Simulation summary

According to optB86b-vdW, HfRuCuSi$_{2}$ (space group #119) (+1.5% biaxial strain in the (001) plane) has a density of states within about 0.2 eV of the Fermi level of 0.642 states/eV per atom.

According to r2SCAN+rVV10, ScSe (space group #194) (remark: doubtful: it includes the strain energy of another functional's geometry) has a formation energy of -1.84 eV per atom.

In experiments on CuScO2 (R-3m), the volume is 12.75 Å³/atom (diffraction). According to r²SCAN, delafossite CuScO$_{2}$ (space group #166) has a volume of 12.8 Å³ per atom.

According to optB88-vdW, Ge$_{3}$Sn (space group #156) has a formation energy of 0.06 eV per atom.

As measured, AgGaSe2 (I-42d) has a band gap of 1.7 eV (optical absorption edge). According to HSE06, chalcopyrite AgGaSe$_{2}$ (space group #122) has a computed smallest direct gap of 1.389 eV.

According to HSE06, AlBN$_{2}$ (space group #26) (+0.5% biaxial strain in the (001) plane) has a computed band gap of 5.46 eV.

According to r²SCAN, Rb2BeO2 (space group Ibam) has a volume of 17.0 Å³ per atom.

According to r²SCAN, delafossite AgAlO$_{2}$ (space group #166) (-1% biaxial strain in the (0001) plane) has a strain normal to the (0001) plane of 0.264 %.

At the B1WC level, Ra2LaSbO6 (space group R-3) shows a computed smallest direct gap of 5.343 eV.

According to PBEsol, Bi$_{2}$Sb$_{4}$O$_{8}$Te (space group #2) has a static dielectric constant of 34.3.

According to N12, VGeBi (space group #107) has a density of states within about 0.2 eV of the Fermi level of 0.861 states/eV per atom, a mean Fermi velocity of 3.595 10⁵ m/s, a shear modulus (Hill average) of 50.03 GPa, a Young's modulus (Hill average) of 126.6 GPa, an elastic constant C11 of 178.1 GPa and an elastic constant C12 of 94.39 GPa.

At the PET-OMat-S (machine-learned potential) level, MgZn3O4 (space group R-3m) shows a mean lattice thermal conductivity at 300 K of 4.063 W/(m K), a lattice thermal conductivity across the c axis at 300 K of 4.635 W/(m K), a lattice thermal conductivity along the c axis at 300 K of 2.919 W/(m K) and a mean lattice thermal conductivity at 300 K with a single isotope of each element of 4.102 W/(m K).

According to PBEsol, NaSr$_{2}$LaTe$_{4}$ (space group #10) has a hole mass (harmonic mean over directions) of 0.457 m_e, a shear modulus (Hill average) of 20.06 GPa, a Young's modulus (Hill average) of 50.64 GPa, a Poisson's ratio (Hill average) of 0.262 and a longitudinal speed of sound in a polycrystal of 3.498 km/s.

Experiment gives Cu2InGaTe4 (alloy, I-42d) a band gap of 1.27 eV (film, optical absorption). At the HSE06 level, Cu2InGaTe4 (space group I-42m) shows a computed smallest direct gap of 0.807 eV.

At the r2SCAN+D3(BJ) level, In$_{2}$GaAl$_{2}$P$_{3}$Sb$_{2}$ (space group #8) shows a hole mass (harmonic mean over directions) of 0.285 m_e and an energy of mixing from Ga3Al2P3Sb2 and In3Al2P3Sb2 in the Imm2 structure of -2.203 meV/atom.

According to r²SCAN, Hf2VMo2 (space group R-3m) (+2.4% uniaxial strain along [11-20]) has a lowest optical phonon at the zone centre (negative if imaginary) of 119.6 cm⁻¹.

At the r²SCAN level, SnPb$_{3}$Te$_{4}$ (space group #221) (remark: doubtful: the gap is so narrow that the bands may be inverted) shows an electron effective mass of 0.10 electron masses.

At the r2SCAN+SOC level, Ir3Pd3Ge2Si (space group P-6) (remark: doubtful: it includes the strain energy of another functional's geometry) shows a formation energy of -0.33 eV per atom.

At the BEEF-vdW level, MnAlPb (space group I4mm) (remark: doubtful: it relaxed to a cell whose proportions differ from the given one's by over 8%; without LO-TO splitting) shows a highest zone-center phonon of 227 cm⁻¹.

At the HSE06 level, NaLi$_{2}$AcP$_{2}$ (space group #164) (-4.5% biaxial strain in the (0001) plane, other dimensions held) shows a computed smallest direct gap of 1.623 eV.

At the PBEsol level, SrCaNiGa (space group #160) shows a phonon-limited resistivity at 300 K of 26.8 μΩ cm.

At the PBEsol level, Mn2Ru4Al3In3 (space group I4/mmm) (remark: doubtful: two programs disagree under PBEsol) shows a volume of 14.9 Å³ per atom.

At the HISS level, TaPd (space group #129) (+3% biaxial strain in the (001) plane) shows a computed band gap of 0.00 eV.

At the HSE06 level, In$_{4}$GaN$_{2}$Sb$_{3}$ (space group #160) shows a computed band gap of 0.00 eV.